[HISS] LaCoO3 (Imma): cell volume per atom = 10.8 Å³/atom; vs observed: LaCoO3 (Pm-3m): volume 11.15 Å³/atom (diffraction)
[PET-OMAD-S (machine-learned potential)] GaPS2TeSe (P1): minimum optical phonon frequency ω_min at the Γ point (imaginary modes negative) = 60.72 1/cm
[DFT-PBEsol] RuLa2Ba (R3m): minimum optical phonon frequency ω_min at the Γ point (imaginary modes negative) = 27.70 1/cm
[DFT-PBEsol] LuNaO2 (P6_3/mmc): cell volume per atom = 13.2 Å³/atom
[DFT-PBEsol] Zr2Se (P4/nmm): D(E) averaged from about 0.2 eV below to about 0.2 eV above EF = 0.727 states/eV per atom, ħω_p (directional average) = 3.426 eV, in-plane Drude plasma frequency = 3.802 eV, c-axis Drude plasma frequency = 2.513 eV, bulk resistivity × MFP, directional mean = 16.03 10⁻¹⁶ Ω m², in-plane ρλ product = 13.64 10⁻¹⁶ Ω m²
[r²SCAN+rVV10] δ-Al3Ni2 (P-3m1), +0.75% shear strain between [0001] and [11-20]: D(E) averaged from about 0.2 eV below to about 0.2 eV above EF = 0.234 states/eV per atom, E_strain = 0.235 meV per atom, τ = 0.768 GPa
[DFT-r2SCAN] HgCd5Se4Te2 (P3m1), [11-20] axis strained uniaxially by +4.5% (remark: doubtful: the gap is so narrow that the bands may be crossed or inverted): theoretical minimum direct band gap = 0.055 eV
[DFT-r2SCAN] Ag2PtNiO4 (P2/m), [010] axis strained uniaxially by +3%: E_strain = 7.553 meV per atom, σ (uniaxial, tension positive) = 6.235 GPa
[DD-PBE0] hexagonal Al4SiC4, +1.5% (0001) biaxial strain: theoretical minimum direct band gap = 2.632 eV; vs observed: unstrained Al4SiC4 (hexagonal wurtzite-type Al4SiC4, P63mc): smallest direct gap 3.2 eV (phase modulated spectroscopic ellipsometry)
[DFT-PBEsol] BiCdCa (I4/mmm): bulk modulus = 43 GPa
[PET-OMat-S (machine-learned potential)] Pt6AuAs (Fm-3m): cell volume per atom = 16.0 Å³/atom
[PBEsol+SOC] InNi4Nd (F-43m): D(E) averaged from about 0.2 eV below to about 0.2 eV above EF = 1.622 states/eV per atom, largest atomic spin magnetic moment = 2.834 μ_B, largest single-atom μ_orb (magnitude) = 2.479 μ_B
[DFT-HSE06] NaRb2P (P6_3/mmc): a-axis length = 5.295 Å, c = 11.26 Å, D_calc = 2.731 g/cm3, average nearest-neighbor distance = 3.303 Å, shortest bond length from Rb to its first coordination sphere = 3.549 Å, maximum first-shell bond length around rubidium = 3.828 Å
[TASK] Sr4PbTe3Se2 (Cm) (remark: doubtful): harmonic average of the effective mass of holes over crystal directions = 0.309 m₀
[DFT-PBEsol] AlGa3P3Sb (R3m): arithmetic mean of the Voigt and Reuss shear moduli = 38.39 GPa, Young's modulus (Voigt–Reuss–Hill average) = 97.78 GPa, elastic modulus C11 = 124.8 GPa, elastic modulus C12 = 48.76 GPa, elastic modulus C13 = 38.07 GPa, elastic modulus C33 = 149.2 GPa
[DFT-PBEsol] AlCuNb4 (I422): elastic modulus C33 = 263.9 GPa, elastic modulus C44 = 102.7 GPa, Poisson's ratio (Hill) = 0.301, longitudinal sound velocity vl (polycrystalline) = 6.037 km/s, transverse elastic wave velocity in the polycrystal = 3.223 km/s, Debye temperature from elastic constants = 422.5 K
[DFT-PBEsol] Mn2PbO6 (P-31m) (remark: not the ground state): E_f = -1.49 eV atom⁻¹
[DFT-HSE06] RhMnHf2 (P4/mmm): D(E) averaged from about 0.2 eV below to about 0.2 eV above EF = 0.216 states/eV per atom, average Fermi velocity = 4.731 10⁵ m/s
[DFT-PBEsol] AlGaS2Se (Cm), -0.5% (100) biaxial strain (remark: without LO-TO splitting): highest Γ-point phonon frequency = 488 1/cm
[DFT (LDA)] Al6Ti2Y (P6/mmm), using the YSc2Al6 cell parameters: D(E) averaged from about 0.2 eV below to about 0.2 eV above EF = 0.520 states/eV per atom
[DFT-HSE06] PtSn2HfS8 (C2/m), +1.5% (100) biaxial strain: theoretical minimum direct band gap = 1.759 eV, E_strain = 2.255 meV per atom, average in-plane stress (tensile positive) = 1.022 GPa
[DFT-PBEsol] AlInPSb (Pmm2): cell volume per atom = 26.8 Å³/atom
[DFT-r2SCAN] K2Na2MgZn3P4 (Fmm2), +2% uniaxial strain along [100]: E_strain = 2.040 meV per atom, σ (uniaxial, tension positive) = 1.478 GPa
[DFT-HSE06] AlIn2AsSb2 (P3m1): theoretical minimum direct band gap = 0.208 eV
[DFT-HSE06] hexagonal CoMnGe (P6_3/mmc), +1.6% (10-10) biaxial strain (remark: without LO-TO splitting): highest Γ-point phonon frequency = 253 1/cm
[DFT-r2SCAN] MnP-type PtGe (Pnma), +3% biaxial strain in the (001) plane: maximum first-shell bond length around platinum = 3.050 Å, εzz (z normal to the (001) plane) = -2.934 %
[DFT-HSE06] AgZr2 (Immm): D(E) averaged from about 0.4 eV below to about 0.4 eV above EF = 0.459 states/eV per atom
[DFT-HSE06] Ni2In-type barium difluoride (remark: doubtful: it includes the strain energy of another functional's geometry): E_f = -3.91 eV atom⁻¹; vs observed: BaF2 (Fm-3m): formation enthalpy -1207.1 kJ/mol (298 K)
[vdW-DF3-opt1] HfTe (I41md): cell volume per atom = 23.3 Å³/atom
[PET-OMAD-S (machine-learned potential)] ordered Ga0.5Al0.5P (R-3m) (remark: without LO-TO splitting): highest Γ-point phonon frequency = 449 1/cm
[DFT (LDA)] GaInSc2N4 (Amm2): orientationally averaged electronic relative permittivity εr,∞ = 6.818, directionally averaged long-wavelength refractive index = 2.611
[DFT-HSE06] Nb2Ti (Fd-3m) (remark: doubtful: it includes the strain energy of another functional's geometry): E_f = 0.26 eV atom⁻¹